Simulation summary

With SevenNet-0 (machine-learned potential), we obtain for Be5S4Te (I-4m2) an atomic volume of 15.8 Å³/atom. With r2SCAN, we obtain for Ir6SiGe (I-42m) an atomic volume of 14.0 Å³/atom. Calculations on Mg4Sc4CoNi (Cmmm) with HSE06 yield an atomic volume of 20.6 Å³/atom. With PET-OMat-S (machine-learned potential), we obtain for Mg2SnTe3 (P-3m1) an atomic volume of 28.8 Å³/atom. With PET-MAD-S 1.6 (machine-learned potential), we obtain for NaMgAs (R-3m) an atomic volume of 23.2 Å³/atom. When NaMgAs (P4/nmm) is measured, the volume is 23.18 Å³/atom (diffraction). Calculations on Cu4Ag (C2/m) with EAM (force field) yield an atomic volume of 13.4 Å³/atom. With r2SCAN, we obtain for Hg2Cd3S4Se (R3m) (+3% biaxial strain in the (0001) plane) an atomic volume of 27.1 Å³/atom. Calculations on Cd2Pb2AsP2Sb (C2) with PET-OMat-S (machine-learned potential) yield an atomic volume of 31.0 Å³/atom. With SCAN, we obtain for Ca2MgH6 (P-3m1) an atomic volume of 10.3 Å³/atom. Calculations on CdY3N (Pmmm) with PET-OMat-S (machine-learned potential) yield an atomic volume of 22.9 Å³/atom. With WC, we obtain for Au4Ag (I4/mmm) an atomic volume of 17.0 Å³/atom. With PBEsol, we obtain for Ga2Al2N3As (P3m1) (+3% biaxial strain in the (0001) plane) an atomic volume of 13.6 Å³/atom. With PET-OMAD-S (machine-learned potential), we obtain for Hg2Pb2SSeTe2 (Cmm2) an atomic volume of 35.2 Å³/atom. Calculations on Cu2SnTe3 (Imm2) with HSE06 yield an atomic volume of 29.0 Å³/atom. Calculations on Be2AsN3 (Cmc21) (at 10 GPa) with PET-MAD-S 1.6+D3(BJ) (machine-learned potential) yield an atomic volume of 8.1 Å³/atom. Calculations on LiCuInAlTe4 (I-4) (+1% uniaxial strain along [110]) with r2SCAN yield an atomic volume of 30.2 Å³/atom.